DFT results

DFT-LDA predicts that rock-salt sodium fluoride has a mean atomic volume of 11.6 Å³ per atom. In the lab, it shows a volume of 12.49 Å³/atom (341 K, diffraction). DFT (PBE) predicts that HfNbAlC (space group P-3m1) (-1.5% strain applied along the [0001] axis) has a mean atomic volume of 15.6 Å³ per atom. DFT (PBE) gives BaAg2ZrTe4 (space group Cmm2) a formation energy per atom of -0.75 eV/atom. DFT (PBEsol) gives HfTi<sub>2</sub>Mo<sub>3</sub>N<sub>6</sub> (space group P3m1) (under biaxial strain of -1.6% in the (0001) plane) a N(E) within ~0.4 eV of E<sub>F</sub> of 0.375 states/eV per atom, an elastic strain energy of 10.25 meV per atom and a direction-averaged in-plane stress σ<sub>ip</sub> (positive for tension) of -10.36 GPa. PW91 predicts that ZrTiTa2Si2 (space group Amm2) has a N(E) within ~0.2 eV of E<sub>F</sub> of 0.861 states/eV per atom. DFT-LDA predicts that ZrN (space group P63/mmc) (remark: without LO-TO splitting) has a highest-frequency Γ mode without LO–TO splitting of 473 cm-1. Tersoff (force field) gives ordered Si<sub>0.5</sub>Ge<sub>0.5</sub> (space group P3m1) (+3% (11-20) biaxial strain, out-of-plane dimension fixed) an elastic strain energy of 23.72 meV per atom and a direction-averaged in-plane stress σ<sub>ip</sub> (positive for tension) of 5.572 GPa. r2SCAN meta-GGA predicts that elemental silicon-XII has a mean atomic volume of 18.2 Å³ per atom. In experiments on Si (Fd-3m), the volume is 20.02 Å³/atom (diffraction). r2SCAN meta-GGA gives Ti5CN4 (space group I4/m) (-0.8% biaxial strain in the (001) plane) an out-of-plane strain normal to (001) of 0.426 %. DFT (PBE) gives Ti2TaVSi4 (space group Pmm2) a formation energy per atom of -0.38 eV/atom. r2SCAN+D3(BJ) predicts that tellurium (Te) (space group Pm-3m) (under biaxial strain of -3.6% in the (001) plane) (remark: doubtful) has a N(E<sub>F</sub>) of 0.543 states/eV per atom and an average Fermi velocity of 15.45 10⁵ m/s. DFT (PBEsol) predicts that RuNi<sub>2</sub>Cu<sub>2</sub> (space group C2/m) (+3% (100) biaxial strain, out-of-plane dimension fixed) (remark: doubtful) has an elastic strain energy of 26.27 meV per atom. DFT-LDA predicts that SnCuO2 (space group P4mm) has an average Fermi velocity of 3.436 10⁵ m/s. SevenNet-l3i5 (machine-learned potential) gives TiNb (space group Cmmm) a formation energy per atom of 0.01 eV/atom. WC gives Hf<sub>2</sub>VN<sub>3</sub> (space group P-3m1) (with the lattice vectors of Hf<sub>2</sub>ZrN<sub>3</sub>) a N(E) within ~0.2 eV of E<sub>F</sub> of 0.536 states/eV per atom. EAM (force field) predicts that TiWAl (space group P-6m2) has a mean atomic volume of 17.8 Å³ per atom. rVV10 predicts that wurtzite beryllium selenide (space group P6<sub>3</sub>mc) (under biaxial strain of +3% in the (0001) plane) has a calculated lowest direct band-gap energy E<sub>dir</sub> of 3.537 eV. In experiments on unstrained BeSe (zincblende, F-43m), the smallest direct gap is 5.5 eV (direct gap at zone centre). DFT (PBE) gives ordered InAl<sub>0.5</sub>Ga<sub>0.5</sub>O<sub>3</sub> (space group R-3) (15 GPa) a calculated electronic band gap of 2.11 eV. DFT (PBE) gives Li<sub>2</sub>Co<sub>12</sub>P<sub>7</sub> (space group P-6) a maximum site-projected spin moment of 0.000 Bohr magnetons. DFT (PBE) predicts that ScCrSi<sub>3</sub> (space group Cmmm) has a formation energy per atom of -0.25 eV/atom. SevenNet-0 (machine-learned potential) predicts that Fe<sub>3</sub>PtPdNi (space group Amm2) (remark: without LO-TO splitting) has a highest-frequency Γ mode without LO–TO splitting of 263 cm-1. DFT (PBEsol) gives anhydrite (CaSO4) (space group Cmcm) (-3% biaxial strain in the (010) plane) a mean atomic volume of 12.1 Å³ per atom. When unstrained CaSO4 (Cmcm) is measured, the volume is 12.63 Å³/atom (diffraction). DFT (PBEsol) predicts that ZnSc<sub>2</sub>O<sub>4</sub> spinel has a lattice parameter a of 8.693 Å, a density of 4.434 g cm⁻³, an avg. NN distance r<sub>NN</sub> of 2.039 Å, a smallest first-neighbour distance of scandium of 2.100 Å and a largest Sc–ligand distance in the first coordination shell of 2.100 Å. DFT (PBEsol) gives alpha-cobalt metal (space group P6<sub>3</sub>/mmc) (15 GPa) a calculated electronic band gap of 0.00 eV. Experimentally, Co (P63/mmc) at ambient pressure has a band gap of 0 eV (a metal, no gap).